## orthorhombic tridymite (SiO2) in C2221, -1% uniaxial strain along [010]
HSE06@PBE results
theoretical band gap: 7.34 eV
experiment: unstrained SiO2 (amorphous, fused silica): band gap = 8.9 eV

## elpasolite CLYC in Fm-3m, cubic
DFT (PBE) results
lattice constant a: 10.62 Å
density: 3.187 g/cm³
mean distance to the nearest neighbour: 2.870 Å
experiment: a = 10.486 Å (diffraction), density = 3.31 g/cm³

## Ga2In2SSe3 in P3m1, trigonal, -1.5% (0001) biaxial strain, out-of-plane dimension fixed
r2SCAN+D3(BJ) results
theoretical band gap: 1.09 eV

## LaBiAl2O6 in I-42m
TPSS results
theoretical band gap: 2.64 eV

## Ag2YInS4 in I-4
SevenNet-l3i5 (machine-learned potential) results
bulk modulus: 48 GPa

## CsO6Se2 in Fd-3m, cubic
DFT-LDA results
density of states within about 0.4 eV of the Fermi level: 0.085 states/eV per atom

## Zn2AsBr in P2, +1.6% biaxial strain in the (001) plane
GLLB-SC results
theoretical smallest direct gap: 0.985 eV

## C2Cu3Ru3Sc2 in Pmmm, orthorhombic
PET-MAD-S 1.6 (machine-learned potential) results
energy of formation: -0.10 eV/atom

## Se4SnZr in P-4m2, tetragonal
DFT (PBEsol) results
energy of formation: -0.66 eV/atom

## rock-salt BaTe in Fm-3m, +3.6% uniaxial strain along [001], other dimensions held
rSCAN results
theoretical band gap: 1.85 eV

## Cd2S3SeZn2 in P3m1, trigonal, lattice fixed to that of Mg2Zn2S3Se
revPBE results
hole mass (harmonic mean over directions): 0.366 m_e

## molybdenum diphosphide (MoP2) in C2/m, monoclinic, (001) biaxial strain, ε = +3%
DFT (PBE) results
volume: 15.3 Å³/atom

## BaO6PbSn2 in P4/mmm, tetragonal
MACE-MPA-0 (machine-learned potential) results
remark: without LO-TO splitting
top optical phonon: 664 cm-1

## zirconium digermanide (ZrGe2) in Fddd, orthorhombic
DFT (PBE) results
density of states within about 0.2 eV of the Fermi level: 0.333 states/eV per atom

## Ge3Si in P-4m2, tetragonal, [100]–[001] shear strain: +1.5%
DFT (PBE) results
lowest optical phonon at the zone centre (negative if imaginary): 85.30 cm⁻¹

## STeV in P-3m1, trigonal, lattice fixed to that of MoSTe
PBE+D3(BJ) results
net moment: 0.26 μB/atom